DFT results

compound  symmetry  case  measured  method  remark  energy of formation [eV per atom]
LaLuAl2O6  P4/mmm, tetragonal  -  -  r2SCAN meta-GGA  -  -3.50
RbUO3  Pm-3m, cubic  -  formation enthalpy = -1521 kJ/mol (298.15 K, solution calorimetry)  HSE06 hybrid DFT  -  -3.14
AgPd2Sn4  R-3m, rhombohedral  -  -  PET-OMat-S (machine-learned potential)  -  -0.31
PdFeO2  R-3m, rhombohedral  -  -  RPA@r2SCAN  doubtful: the result may owe much to the strain of another method's geometry  -1.05
WIrCo2  Cmcm, orthorhombic  -  -  r2SCAN meta-GGA  doubtful: it includes the strain energy of another functional's geometry  -0.10
Hf3NbC2Si2  P-3m1, trigonal  0% unlike-species pairs, P-3m1 ordering  -  PET-MAD-S 1.6 (machine-learned potential)  -  -0.80
Cs2KVBr6  Fm-3m, cubic  -  -  AM05  doubtful: it includes the strain energy of another functional's geometry  -1.64
GaAlSb2  Cm, monoclinic  -  -  DFT (PBEsol)  -  -0.10
Ta3Mo4  R3m  -  -  DFT-LDA  doubtful: it includes the strain energy of another functional's geometry  -0.13
TaAlGe  I4mm, tetragonal  -  -  SCAN  -  -0.13
V2WAl  P4_2/mmc, tetragonal  -  -  DFT-LDA  -  -0.13
LaRe2B2  I4/mmm, tetragonal  -  -  OFR2  -  -0.23
Mg3NbIr4  I4_1/amd, tetragonal  -  -  PET-OMat-S (machine-learned potential)  -  -0.48
Mo2NiCuAl6  Amm2  -  -  DFT-LDA  doubtful: it includes the strain energy of another functional's geometry  -0.18
ZrV2Se4Te2  P3m1  spins ferromagnetic  -  r2SCAN+rVV10  doubtful: it includes the strain energy of another functional's geometry  -0.88
Pt4Cu5Al3  P3m1, trigonal  -  -  SOGGA  doubtful: it includes the strain energy of another functional's geometry  -0.45
Ba2Cu2Cd2O5  C2/m, monoclinic  -  -  GAM  -  -1.16
Zr2N2Te  Immm, orthorhombic  -  -  DFT-LDA  doubtful: it includes the strain energy of another functional's geometry  -1.63
PtPd2Mg  P4/mmm, tetragonal  -  -  PET-MAD-S 1.6 (machine-learned potential)  -  -0.55
BaCuSn2  Cmcm, orthorhombic  -  -  DFT (PBEsol)  -  -0.50
HfZrVS6  R3, rhombohedral  -  -  rev-vdW-DF2  -  -1.42
HfCuGeSi  P4/nmm, tetragonal  -  -  MACE-MPA-0 (machine-learned potential)  -  -0.45
Zn2LaBiO6  R-3, rhombohedral  -  -  MACE-MPA-0+D3(BJ) (machine-learned potential)  -  -1.93
La4Y2C3Se3  C2/m, monoclinic  -  -  r2SCAN+SOC  -  -1.30
C18H8N4Te2  C2/m, monoclinic  -  -  HSE06+D3(BJ)  doubtful: it includes the strain energy of another functional's geometry  0.19
CaLa2Ni4Ga2  C2/m, monoclinic  -  -  MACE-MPA-0 (machine-learned potential)  -  -0.47
Ga8P3Sb5  P3m1, trigonal  -  -  r2SCAN meta-GGA  -  -0.25
Sn2C3  Imm2  -  -  r2SCAN-L  doubtful: it includes the strain energy of another functional's geometry  1.11
LaAg4Al2  I4/mmm, tetragonal  -  -  DFT (PBEsol)  -  -0.29
SrMgGa4  P6/mmm, hexagonal  -  -  r2SCAN meta-GGA  -  -0.36
PdSe  Fm-3m, cubic  -  -  r2SCAN+rVV10  -  -0.27
Pd2CuSn  Pmma  -  -  DFT-LDA  doubtful: it includes the strain energy of another functional's geometry  -0.35